DFT results

With BLYP, we obtain for Sr$_2$PtCuAs$_2$ (#187) an average DOS within approximately ±0.2 eV of the Fermi level of 0.430 states/eV per atom. With PET-OMat-S (machine-learned potential), we obtain for BaMgZrSe$_4$ (#125) ((001) in-plane biaxial strain of +2.4%) an average volume per atom of 34.5 Å^3/atom. Calculations on HfRh$_3$B (#221) with PBEsol+DMFT yield a highest long-lived on-site d-electron moment in the paramagnetic (PM) phase of 0.041 Bohr magnetons and a maximum equal-time d-shell moment of 1.211 Bohr magnetons. Calculations on SnMgSe$_2$ (#186) with rVV10 yield an average volume per atom of 29.3 Å^3/atom. Calculations on Ac$_2$YTl$_3$Te$_6$ (#12) ((010) in-plane biaxial strain of -1%) with HSE06 yield a distance from Te to its farthest first-shell neighbor of 3.617 Å and an ε$_⊥$ (normal to the (010) plane) of 0.672 %. Calculations on MnGa4 (Im-3m) with rVV10 yield an average DOS within approximately ±0.4 eV of the Fermi level of 0.413 states/eV per atom and a largest local spin magnetic moment μ$_{spin}$ of 1.089 Bohr magnetons. Experiment gives it an ordered moment of 0.8 μB (cubic PtHg4 type, for Mn, 1.5 K, neutron powder diffraction). Calculations on Pt5Pd (P4/mmm) with PET-OMat-S (machine-learned potential) yield an average volume per atom of 15.6 Å^3/atom. Calculations on HfTaCd (#129) with LAK yield an average volume per atom of 21.5 Å^3/atom. Calculations on PbSi$_2$CGe$_2$ (#44) with r²SCAN yield a crystal density of 5.353 g/cm3, an average nearest-neighbour interatomic distance of 2.226 Å, a cell parameter a of 3.100 Å, a b lattice parameter of 3.785 Å, a c-axis lattice parameter of 22.24 Å and a ⟨d⟩ from the Pb site to its 2 NNs of 2.454 Å. Calculations on HfZrTiTeS$_5$ (#1) with r2SCAN+D3(BJ) (remark: without LO-TO splitting) yield a highest phonon wavenumber at q = 0 (without LO–TO splitting) of 329 1/cm. With HSE06+D3(BJ), we obtain for TaWS$_3$Se (#156) an average volume per atom of 18.1 Å^3/atom. With r²SCAN, we obtain for La$_2$CuAl$_3$ (#8) a crystal density of 5.153 g/cm3, an average nearest-neighbour interatomic distance of 2.803 Å, a cell parameter a of 10.69 Å, a b lattice parameter of 4.666 Å, a c-axis lattice parameter of 7.515 Å and a lattice angle β of the conventional cell of 133.5 deg. Calculations on CsInS$_2$ (#140) with PBEsol yield an average electron effective mass of 0.29 m_e. With PBEsol, we obtain for Au (Fm-3m) (-3% biaxial strain in the (111) plane) a phonon resistivity ρ$_{ph}$ perpendicular to c at T = 300 K of 1.964 micro-ohm cm, a phonon-induced electrical resistivity in the c direction at 300 K of 2.534 micro-ohm cm, a λ$_{ep}$ of 0.161 and a conduction-electron mean free path at 300 K of 40.47 nm. As measured, unstrained Au (Fm-3m) has a resistivity of 2.4 μΩ cm (bulk value) and an electron–phonon coupling constant of 0.13 (femtosecond pump-probe reflectivity). As measured, unstrained Au (fcc, Fm-3m) has a resistivity of 2.4 μΩ cm (293 K). Calculations on GeTiN$_2$O (#107) (in the unit cell of HfTiN$_2$O) with AM05 yield an average DOS within approximately ±0.2 eV of the Fermi level of 0.041 states/eV per atom. Calculations on InSc (#123) with HSE06 (remark: doubtful) yield a mean Fermi velocity ⟨v$_F$⟩ of 3.967 10⁵ m/s. Calculations on KMg$_2$Cd$_2$P$_3$ (#166) with MACE-MPA-0 (machine-learned potential) yield a formation enthalpy of -0.45 eV/atom. Calculations on AuAgSn (#129) with PBEsol yield a bulk modulus B of 98 GPa. Calculations on ordered Cs$_{0.5}$Rb$_{0.5}$HS (#6) with HSE06 yield a calculated lowest direct bandgap of 4.202 eV. Calculations on CdY$_2$Ag (#123) (+2.4% (001) biaxial strain, out-of-plane dimension fixed) with PBEsol yield an average DOS within approximately ±0.2 eV of the Fermi level of 0.974 states/eV per atom, a mean Fermi velocity ⟨v$_F$⟩ of 2.915 10⁵ m/s, a strain energy per atom of 12.47 meV per atom and an average in-plane normal stress (+ tensile, − compressive) of 3.329 GPa. With N12, we obtain for Sc$_2$Pd$_3$In$_2$ (#166) a formation enthalpy of -0.67 eV/atom. With vdW-DF2, we obtain for HgGaBr$_4$ (#2) (3 GPa) a calculated energy band gap of 2.27 eV. Calculations on Ruddlesden–Popper Sr$_3$Ti$_2$O$_7$ (+2.25% [100]/[001] shear strain) with r²SCAN yield an ε$_s$ of 124.6. Experimentally, unstrained Sr3Ti2O7 (I4/mmm) has a static permittivity of 58 (ceramic, microwave frequency). With LDA, we obtain for ordered Cd$_{0.25}$Hg$_{0.25}$Zn$_{0.5}$Te (#156) (remark: doubtful: it includes the strain energy of another functional's geometry) a formation enthalpy of -0.26 eV/atom. Calculations on Ti$_3$W$_3$Al$_2$C$_4$ (#164) with r²SCAN yield an average volume per atom of 12.5 Å^3/atom. With HSE06, we obtain for MgZnSi2As4 (Pc) a ⟨d⟩ from the Si site to its 4 NNs of 2.362 Å. Calculations on VCr$_2$ (#139) with PBEsol yield an average volume per atom of 11.6 Å^3/atom. With LDA, we obtain for Sn$_2$PbSi (#187) (under uniaxial strain of -3% in the [0001] direction) a strain energy per atom of 7.957 meV per atom and an axial stress under uniaxial loading (tensile positive) of -2.854 GPa. Calculations on Ca$_2$FeCo$_3$Si$_2$P$_2$ (#5) (+2.4% (001) biaxial strain, out-of-plane dimension fixed) with HSE06 yield a calculated energy band gap of 0.00 eV. Calculations on Sc$_4$Sb$_3$S (#65) with HSE06 yield an average DOS within approximately ±0.2 eV of the Fermi level of 0.258 states/eV per atom, a G$_{VRH}$ of 47.47 GPa, a Young's modulus (Voigt–Reuss–Hill average) of 118.1 GPa, a Poisson's ratio ν$_H$ in the Hill approximation of 0.244, a polycrystalline longitudinal sound velocity of 5.221 km s⁻¹ and a transverse sound velocity v$_t$ of the polycrystalline aggregate of 3.038 km s⁻¹. Calculations on MgSnP2 (I-42d) with PET-OMAD-S (machine-learned potential) yield an elastic tensor component C$_{44}$ of 36.63 GPa, a Poisson's ratio ν$_H$ in the Hill approximation of 0.307, a polycrystalline longitudinal sound velocity of 5.192 km s⁻¹, a transverse sound velocity v$_t$ of the polycrystalline aggregate of 2.739 km s⁻¹ and a Debye temperature from elastic constants of 312.5 K. Calculations on BeHgMgSe$_3$ (#44) with PET-OMat-S (machine-learned potential) yield a G$_{VRH}$ of 19.85 GPa, a Young's modulus (Voigt–Reuss–Hill average) of 52.76 GPa, a Poisson's ratio ν$_H$ in the Hill approximation of 0.329, a polycrystalline longitudinal sound velocity of 3.833 km s⁻¹, a transverse sound velocity v$_t$ of the polycrystalline aggregate of 1.934 km s⁻¹ and a Debye temperature from elastic constants of 222.1 K.